1. AuCu3-type YIn3, +1.5% biaxial strain in the (001) plane, other dimensions held: DFT (LDA) N(E) within ~0.2 eV of EF 0.440 states/eV per atom, average vF 7.287 10⁵ m/s, strain energy Es 5.205 meV per atom, average in-plane stress (tensile positive) 2.379 GPa
2. Ir, +5.4% shear strain between [001] and [110]: WC N(E) within ~0.2 eV of EF 0.913 states/eV per atom, average vF 7.815 10⁵ m/s, directionally averaged bare plasma frequency 10.77 eV, orientation-averaged ρλ product 3.646 10⁻¹⁶ Ω m²; vs observed: Ir (Fm-3m): product of resistivity and mean free path = 3.8 10⁻¹⁶ Ω m² (film, 295 K, by Fuchs' model, Fuchs-Sondheimer fit of resistivity against thickness)
3. TaTiMo in P3m1, on the lattice of TaWMo: DFT (r2SCAN) N(E) within ~0.2 eV of EF 1.018 states/eV per atom, directionally averaged bare plasma frequency 5.054 eV, basal-plane Drude plasma energy ħω_p 4.713 eV, ωp ∥ c 5.676 eV, orientation-averaged ρλ product 8.352 10⁻¹⁶ Ω m², resistivity–mean free path product in the basal plane 9.453 10⁻¹⁶ Ω m²
4. RhNiTi2 in P4/mmm, on the lattice of RhNiAl2: DFT (r2SCAN) N(E) within ~0.2 eV of EF 1.112 states/eV per atom
5. fluorite-type AuAl2, at 10 GPa: RPBE N(E) within ~0.2 eV of EF 0.293 states/eV per atom, average vF 10.94 10⁵ m/s, directionally averaged bare plasma frequency 7.766 eV, orientation-averaged ρλ product 9.751 10⁻¹⁶ Ω m²
6. MoTiC2 in R-3m, on the lattice of MoVC2: DFT (r2SCAN) N(E) within ~0.2 eV of EF 0.298 states/eV per atom, average vF 5.807 10⁵ m/s
7. VC2 in P6/mmm, on the lattice of VB2: DFT (r2SCAN) N(E) within ~0.2 eV of EF 0.692 states/eV per atom, average vF 5.019 10⁵ m/s, spin polarization near the Fermi level 37.80 %, largest local magnetic moment (spin contribution) 0.646 Bohr magnetons
8. NbPt in P63/mmc, on the lattice of NbCu: revPBE N(E) within ~0.2 eV of EF 0.961 states/eV per atom, average vF 3.655 10⁵ m/s